Simulation summary

| Formula | Space group | Case | Functional | Remark | Result | measured |
|---|---|---|---|---|---|---|
| Al2Fe3Th(201) slab | Cmmm, #65 | - | DFT (r2SCAN) | - | work function Φ 3.77 eV | - |
| stumpflite (PtSb) | - | - | DFT (r2SCAN) | - | volume 20.9 Å³/atom | volume 20.20 Å³/atom (diffraction) |
| Au3Cu5 | Cmmm, #65 | - | DFT (r2SCAN) | - | density ρ 13.63 g/cm³; formation energy ΔE_cp relative to the most competing phases 9 meV per atom; cohesion energy 3.76 eV/atom; D(E_F) 0.27 per eV per atom | - |
| Nb5Si3B(10-10) slab | P63/mcm, #193 | - | DFT (r2SCAN) | - | surface energy σ 2.33 J/m^2 | - |
| MnYRbTe3 | Cmcm, #63 | - | r2SCAN+rVV10 | - | E_form -1.31 eV/atom | - |
| Ba7SrPt8Te8O48 | P312 | (0001) surface | DFT (r2SCAN) | - | surface energy σ 0.90 J/m^2 | - |
| calcite-type FeBO3 | R-3c | - | r2SCANh | - | E_form -2.21 eV/atom | - |
| half-Heusler SnAuMg(111) slab | F-43m, #216 | - | the study of adsorption in HSE06+D4 (starting from r2SCAN's structures) | on one of two sides that nearly tie | energy of adsorption of hydrogen from D4-corrected HSE06 -0.21 eV; E_ads(H) − E_ads(CO) (HSE06+D4) 0.22 eV | - |
| Zr5Si2As2 | Cmce, #64 | - | DFT (r2SCAN) | - | calculated band-gap energy 0.00 eV | - |
| Li6Cu7 | R-3m | (0001) surface | RPBE | - | RPBE adsorption energy of H -0.40 eV; OH adsorption energy (RPBE) -2.01 eV; energy of adsorption of H minus that of OH using the Hammer–Hansen–Nørskov revised PBE (RPBE) functional 1.61 eV | - |
| Bi2Se2S | Pnma, #62 | - | HSE06+D3 | - | calculated band-gap energy 1.39 eV | - |
| Hf4SiN3 | P63/mmc, #194 | - | DFT (r2SCAN) | - | shear modulus G 121 GPa; E-modulus 308 GPa | - |
| V4SnO12 | C2, #5 | - | PBE0 | - | DFT-PBE0 energy gap E_g 5.00 eV | - |
| zircon-type ZrSiO4 | - | - | G₀W₀@r2SCAN (with r2SCAN's spin-orbit coupling added) | - | calculated difference between the direct and fundamental band gaps (G0W0+SOC) 0.29 eV | - |
| olivine-type Mg2SiSe4 | - | - | G0W0 with spin-orbit coupling | - | calculated band-gap energy 3.86 eV | - |
| Ta3NiBi12O28 | P1, #1 | - | DFT (r2SCAN) | - | density ρ 9.22 g/cm³; formation energy ΔE_cp relative to the most competing phases 42 meV per atom; cohesion energy 4.76 eV/atom | - |
| In24AuAs7Se48 | P1, #1 | non-spin-polarized | r2SCAN+rVV10 | - | density ρ 5.53 g/cm³; cohesion energy 3.23 eV/atom | - |
| Bi4Ga4CdS | R3m, #160 | - | r2SCAN+rVV10 | - | volume 30.2 Å³/atom | - |
| Ni5Ge3 | C2/c, #15 | - | DFT (r2SCAN) | - | E_form -0.27 eV/atom | - |
| ZnZr3C | Cmcm, #63 | - | DFT (r2SCAN) | - | E_form -0.59 eV/atom | - |
| BaTi5O11 | P21/c | interstitial Co | the study of a defect (r2SCAN, against HSE06's band edges) | - | ΔE_f of the defect at midgap under optimal growth conditions for its formation -1.41 eV; formation energy of the interstitial with the Fermi level at midgap, referenced to the pure element -1.41 eV | - |
| Ni3In2Se2 | R-3m | - | DFT (r2SCAN) | - | net magnetization 0.00 μB per atom | - |
| As2TeSe2 | P21/c, #14 | - | an optimally tuned hybrid (PBE-based) | - | SR exact-exchange weight from optimal tuning 26.4 %; spread of the Wannier function used for tuning 3.59 Å² | - |
| Ta3ZrN6 | P21/m, #11 | - | DFT (r2SCAN) | - | area-averaged γ of the equilibrium crystal shape (ECS) 1.99 J/m^2; percentage area of the main crystallographic form in the equilibrium habit 25 %; Wulff shape flatness 1.05; equilibrium crystal shape (ECS) elongation 1.01; energy of formation of a 5 nm nanocrystal -1.195 eV/atom | - |
| Sc5Ge3N | P63/mcm | (10-12) surface | DFT (r2SCAN) | - | surface energy σ 1.45 J/m^2 | - |
| TiDyGe | P4/nmm, #129 | neutral Ti monovacancy (V_Ti), titanium chemical potential at its upper limit | DFT (r2SCAN) | - | formation energy E_f 2.46 eV | - |
| ScNi4Bi3O12 | P1, #1 | - | r2SCAN+U+rVV10 | - | bulk modulus K 153 GPa | - |
| Y6Se5S | C2/m, #12 | - | DFT (r2SCAN) | - | net magnetization 0.00 μB per atom | - |
| Nb4TaC4 | I4/m, #87 | interstitial B atom (B_i) | DFT (r2SCAN) | - | binding energy of an extra boron atom to the host lattice 1.03 eV; partial atomic volume of a single added B atom 4.7 Å^3; net cell magnetic moment change ΔM for one added B atom 0.00 μB | - |
| Zr2VRe3 | P63/mmc | - | DFT (r2SCAN) | - | net magnetization 0.00 μB per atom | - |
| chalcopyrite zinc silicon arsenide | - | - | DD-RSH-CAM with spin-orbit coupling | - | calculated E_g^dir − E_g (DD-RSH-CAM) 0.00 eV | - |
| Tl3AgBa(112) slab | I4mm, #107 | - | RPBE | relaxed again to a volume 11% larger than its try's | RPBE adsorption energy of H 0.17 eV | - |